First-principles data

Formula & Symmetry & System & Theory & Average volume per atom [Å³ per atom] & experiment \\
\hline
FrWCl7 & P-1 & - & r2SCAN & 34 & - \\
FeNi2Pt2 & Cmmm & - & r2SCAN & 13 & - \\
As$_{2}$SeY$_{2}$Zn & Pnma & - & r2SCAN+rVV10 & 23 & - \\
YNiBi & P4/nmm & - & r2SCAN & 22 & - \\
Mg3MoO6 & P-1 & no spin & r2SCAN+U & 11 & - \\
Co$_{3}$In & Pm$\bar{3}$m & - & r2SCAN & 13 & - \\
FeCo10B3 & Fm-3m & - & r2SCAN & 10 & - \\
As$_{2}$Au$_{5}$Ti$_{2}$ & Cm & - & r2SCAN+rVV10 & 18 & - \\
ordered Rb$_{0.5}$K$_{0.5}$S & P$\bar{6}$2m & - & r2SCAN+rVV10 & 32 & - \\
NbNi3P3 & Cmcm & - & r2SCAN+rVV10 & 12 & - \\
BN$_{5}$Zr$_{3}$ & C2/m & - & r2SCAN & 12 & - \\
MgV & Pmmn & NSP calculation & r2SCAN & 19 & - \\
O$_{5}$PmScSi & P$\bar{1}$ & - & r2SCAN & 12 & - \\
FeHoMnSi$_{2}$ & Cccm & - & r2SCAN & 15 & - \\
Se$_{5}$SiV$_{2}$ & P2$_{1}$/m & - & r2SCAN+rVV10 & 22 & - \\
NiSb3O6 & P-1 & - & r2SCAN+U+rVV10 & 15 & - \\
S$_{6}$Sc$_{2}$SrTi & P2$_{1}$/c & - & r2SCAN & 22 & - \\
AgBa & Pm$\bar{3}$m & - & r2SCAN & 34 & AgBa (Pnma): volume 35.86 Å³/atom (diffraction) \\
CoO$_{6}$SnW & P$\bar{1}$ & - & r2SCAN+U+rVV10 & 11 & - \\
AuF$_{7}$Ru & Pnma & - & r2SCAN+rVV10 & 15 & - \\
CoInPdSc & P4/nmm & - & r2SCAN & 16 & - \\
KTlBiF6 & Pmmm & - & HSEsol & 16 & - \\
IrSe$_{6}$SiSr$_{2}$ & P2$_{1}$ & - & r2SCAN & 26 & - \\
NaAuHfO3 & C2/m & no spin & r2SCAN & 14 & - \\